Calculated properties

With DFT-PBE, we obtain for Nb5N6 (niobium nitride) [No. 193] (-1% isotropic strain within the (10-10) plane) a volume of 11 Å³/atom. As measured, unstrained Nb5N6 (P63/mcm) has a volume of 11.02 Å³/atom (diffraction).
Calculations on W5Mo2N7 (tungsten molybdenum nitride) [No. 187] with DFT-PBEsol yield a volume of 10 Å³/atom.
Calculations on tetragonal CsO2 [No. 139] with DFT-PBEsol yield a volume of 22 Å³/atom. Measurements on it find a volume of 24.55 Å³/atom (diffraction).
With PET-OMat-S (machine-learned potential), we obtain for ordered In0.2Al0.8P [No. 160] a volume of 22 Å³/atom.
With AM05, we obtain for HfTa2C3 (hafnium tantalum carbide) [No. 164] a volume of 11 Å³/atom.
Calculations on AlB3N3P [No. 44] (pressure: 4.5 GPa) with GFN1-xTB (tight binding) yield a volume of 10 Å³/atom.
With SevenNet-0 (machine-learned potential), we obtain for CuBiTe2 (copper bismuth telluride) [No. 166] a volume of 27 Å³/atom.
Calculations on CrVS2Se2 [No. 156] with r²SCAN+rVV10 yield a volume of 18 Å³/atom.